Simulation summary

LDA predicts that Cu<sub>2</sub>ZnI<sub>3</sub>Cl [No. 8] has a mean atomic volume of 27.2 Å³ per atom.

LDA+U gives NaFeO<sub>6</sub>Cl [No. 149] (remark: doubtful) a m<sub>e</sub>* of 2.84 m0.

LDA gives Y2C electride [R-3m] (+1.6% biaxial strain in the (0001) plane) a mean atomic volume of 22.0 Å³ per atom. In the lab, unstrained Y2C (R-3m) shows a volume of 22.71 Å³/atom (diffraction).

PBEsol gives LiCu<sub>2</sub>Ge [No. 225] a density of states within about 0.2 eV of the Fermi energy of 0.230 states/eV per atom, a Fermi velocity averaged over the Fermi surface of 10.85 10⁵ m/s, an unscreened plasma energy averaged over polarisation directions of 7.647 eV and a direction-averaged resistivity scaling figure of merit (ρ<sub>0λ</sub>) of 9.281 10⁻¹⁶ Ω m².

PBEsol predicts that Sc<sub>6</sub>O [No. 162] has a bulk modulus of 72 GPa.

r²SCAN predicts that NiRu<sub>2</sub>Al<sub>3</sub> [No. 164] has a mean atomic volume of 12.7 Å³ per atom.

r²SCAN predicts that Ti<sub>4</sub>GaN<sub>2</sub>S [No. 187] (same cell size and shape as Ti<sub>4</sub>GaC<sub>2</sub>S) has an average distance from each atom to its closest neighbor of 2.255 angstrom and a N-site bond length averaged over the 6 nearest neighbours of 2.123 angstrom.

PBEsol predicts that Ba2ZrPbO6 [Fm-3m] (+1% uniaxial strain along [111]) has a lowest ω<sub>opt</sub>(Γ) (< 0 if imaginary) of -104.0 cm^-1, an average electronic part of the relative permittivity of 5.231, a long-wavelength index of refraction (isotropic average) of 2.287 and an optical birefringence (extraordinary minus ordinary) of 0.010.

r²SCAN gives Ta<sub>2</sub>TiCo<sub>9</sub> [No. 164] a formation energy from the elements of -0.08 eV/atom.

PET-MAD-S 1.6 (machine-learned potential) predicts that Ba<sub>2</sub>Ag<sub>2</sub>AsSb [No. 187] has a mean atomic volume of 29.8 Å³ per atom.

PBEsol predicts that Ga<sub>4</sub>AlAs<sub>5</sub> [No. 160] has an isotropic aggregate V<sub>P</sub> of 5.039 km/s, a transverse acoustic velocity v<sub>T</sub> in polycrystalline form of 2.920 km/s and a Debye temperature Θ<sub>D</sub> from the average sound velocity of 340.7 K.

HSE06 predicts that Ti<sub>2</sub>Nb<sub>3</sub>N<sub>5</sub> [No. 187] (remark: doubtful: it includes the strain energy of another functional's geometry) has a formation energy from the elements of -1.39 eV/atom.